Computed values

r²SCAN+rVV10 gives NaBaP (P-62m, hexagonal) a mean atomic volume of 28.1 Å3/atom. Measurements on it find a volume of 28.37 Å³/atom (diffraction).
DFT-r2SCAN gives CaNiO2 (R-3m, rhombohedral) a mean atomic volume of 11.0 Å3/atom.
DFT-PBEsol predicts that TaV7O (I-4m2, tetragonal) has a mean atomic volume of 12.7 Å3/atom.
r²SCAN+rVV10 gives NaBrO3 (P213) a mean atomic volume of 14.4 Å3/atom. In experiments on it, the volume is 15.09 Å³/atom (diffraction).
DFT-r2SCAN gives Mg3In3Ge2 (P63/mcm) a mean atomic volume of 22.0 Å3/atom.
DFT-r2SCAN predicts that BiInO3 (R3c, rhombohedral) has a mean atomic volume of 14.5 Å3/atom. In the lab, BiInO3 (Pna21) shows a volume of 13.99 Å³/atom (diffraction).
DFT-r2SCAN predicts that Nb5TcNi2B6 (Amm2) has a mean atomic volume of 10.9 Å3/atom.
HSE06+D3 predicts that ordered Sn0.5Ge0.5Te (R3m, rhombohedral) has a mean atomic volume of 29.3 Å3/atom.
r²SCAN+rVV10 gives Ag3Au3Sn10P12 (R3m, rhombohedral) a mean atomic volume of 22.7 Å3/atom.
DFT-r2SCAN gives LiVMo2Se6 (P63/mcm, hexagonal) a mean atomic volume of 20.4 Å3/atom.
DFT-r2SCAN gives PON (Cc, monoclinic) a mean atomic volume of 11.7 Å3/atom.
DFT-r2SCAN predicts that Ag3AsO4 (P-43n) has a mean atomic volume of 14.5 Å3/atom. When it is measured, the volume is 14.31 Å³/atom (diffraction).
DFT-r2SCAN predicts that MgFeCo2 (Fm-3m) has a mean atomic volume of 12.2 Å3/atom.
DFT-HSE06 gives Li2InGeO3N (Pmn21) a mean atomic volume of 11.6 Å3/atom.
r²SCAN+rVV10 predicts that HgPt2Se3 (P-3m1, trigonal) has a mean atomic volume of 21.0 Å3/atom. Experimentally, HgPt2Se3 (C2/m) has a volume of 23.82 Å³/atom (diffraction).
r²SCAN+U predicts that Ba2NdFeO6 (Fm-3m, cubic) has a mean atomic volume of 14.6 Å3/atom.
DFT-r2SCAN gives MgHgCd2S4 (I-42m) a mean atomic volume of 24.8 Å3/atom.
DFT-r2SCAN gives hexagonal YGaO3 (P63cm, hexagonal) a mean atomic volume of 12.3 Å3/atom.
r²SCAN+rVV10 predicts that YGaTe2 (R-3m, rhombohedral) has a mean atomic volume of 30.7 Å3/atom.
r²SCAN+rVV10 gives Au2SiTe3 (Cmc21, orthorhombic) a mean atomic volume of 29.0 Å3/atom.
DFT-r2SCAN gives ordered BeIn0.5Ga1.5SnAs4 (P2, monoclinic) a mean atomic volume of 23.2 Å3/atom.
r²SCANh gives MgInGaSnN4 (Pc, monoclinic) a mean atomic volume of 13.5 Å3/atom.
DFT-r2SCAN predicts that Ni2Mn8N9 (Cmmm, orthorhombic) has a mean atomic volume of 9.3 Å3/atom.
DFT-r2SCAN gives Nb2CH2 (Fdd2) a mean atomic volume of 9.3 Å3/atom.